Computed values

Compound	Symmetry	Theory	Remark	Result	experiment
CdSiN2	R3m	DFT (LDA)	-	elastic constant C44 48.81 GPa	-
trigonal MgGeN$_2$	P3m1, trigonal	DFT-PBE	-	elastic constant C44 55.38 GPa; Poisson's ratio (Hill average) 0.268; longitudinal speed of sound in a polycrystal 7.241 km/s; transverse speed of sound in a polycrystal 4.076 km/s; elastic Debye temperature 584.7 K	-
tetragonal ScInN$_2$	P4/mmm, tetragonal	PET-MAD-S 1.6 (machine-learned potential)	-	elastic constant C44 134.3 GPa	-
wurtzite InN	P63mc	SevenNet-l3i5 (machine-learned potential)	-	elastic constant C44 45.47 GPa; Poisson's ratio (Hill average) 0.324; Vickers hardness (empirical estimate) 7.626 GPa; longitudinal speed of sound in a polycrystal 5.403 km/s; transverse speed of sound in a polycrystal 2.758 km/s; elastic Debye temperature 364.3 K	Vickers hardness 11.2 GPa, Debye temperature 660 K (298 K); InN (P63mc): C44 55 GPa (film, grazing-incidence inelastic x-ray scattering)
α-quartz SiO2	P3221	rigid-ion Morse (force field)	-	elastic constant C44 49.42 GPa; Poisson's ratio (Hill average) 0.105; longitudinal speed of sound in a polycrystal 5.932 km/s; transverse speed of sound in a polycrystal 3.940 km/s; elastic Debye temperature 550.2 K	C44 57.9 GPa (quartz, single crystal, 293 K), Poisson's ratio 0.08 (quartz), longitudinal speed of sound 6.05 km/s (α-quartz, 298 K), transverse speed of sound 4.09 km/s (295 K, Voigt-Reuss-Hill average of measured elastic constants), Debye temperature 602 K (hexagonal, from elastic constants, from elastic data)
trigonal CdS	P3$_2$21, trigonal	r2SCAN+rVV10	doubtful: the cell is unstable against strain in DFT	elastic constant C44 43.23 GPa; Poisson's ratio (Hill average) 0.299; longitudinal speed of sound in a polycrystal 4.854 km/s; transverse speed of sound in a polycrystal 2.599 km/s; elastic Debye temperature 317.9 K	CdS (P63mc): Poisson's ratio 0.364 (isotropic average of measured elastic constants), transverse speed of sound 1.8 km/s (300 K); CdS (hexagonal, P63mc): Debye temperature 215 K; CdS (wurtzite, P63mc): longitudinal speed of sound 4.24 km/s
ZrSiC2	P63mc	PET-OMat-S (machine-learned potential)	-	elastic constant C44 25.82 GPa; Poisson's ratio (Hill average) 0.344; longitudinal speed of sound in a polycrystal 7.134 km/s; transverse speed of sound in a polycrystal 3.475 km/s; elastic Debye temperature 487.4 K	-
tetragonal Ti$_5$Co$_{11}$	P4mm, tetragonal	MEAM (force field)	-	elastic constant C44 102.6 GPa; Poisson's ratio (Hill average) 0.334; longitudinal speed of sound in a polycrystal 5.959 km/s; transverse speed of sound in a polycrystal 2.975 km/s; elastic Debye temperature 434.6 K	-
rhombohedral Cd$_5$Mg$_3$S$_7$Se	R3m, rhombohedral	PET-MAD-S 1.6 (machine-learned potential)	-	elastic constant C44 14.48 GPa; Poisson's ratio (Hill average) 0.371; longitudinal speed of sound in a polycrystal 4.511 km/s; transverse speed of sound in a polycrystal 2.043 km/s; elastic Debye temperature 235.3 K	-
β-brass (CuZn)	Pm$\bar{3}$m, cubic	DFT (LDA)	-	elastic constant C44 104.0 GPa; Poisson's ratio (Hill average) 0.383	C44 82.4 GPa (bcc, single crystal, ordered), Poisson's ratio 0.356 (298 K, adiabatic, Hill average of single-crystal elastic constants, ultrasonic)
NbP	I41md	DFT-PBEsol	-	elastic constant C44 99.71 GPa; Poisson's ratio (Hill average) 0.270; longitudinal speed of sound in a polycrystal 7.304 km/s; transverse speed of sound in a polycrystal 4.100 km/s; elastic Debye temperature 543.3 K	C44 109 GPa (tetragonal non-centrosymmetric, single crystal, 77 K, ultrasound pulse-echo)
trigonal CSi$_3$	P3m1, trigonal	PET-MAD-S 1.6 (machine-learned potential)	-	elastic constant C44 72.31 GPa; Poisson's ratio (Hill average) 0.238; Vickers hardness (empirical estimate) 10.95 GPa; longitudinal speed of sound in a polycrystal 8.760 km/s; transverse speed of sound in a polycrystal 5.136 km/s; elastic Debye temperature 694.5 K	-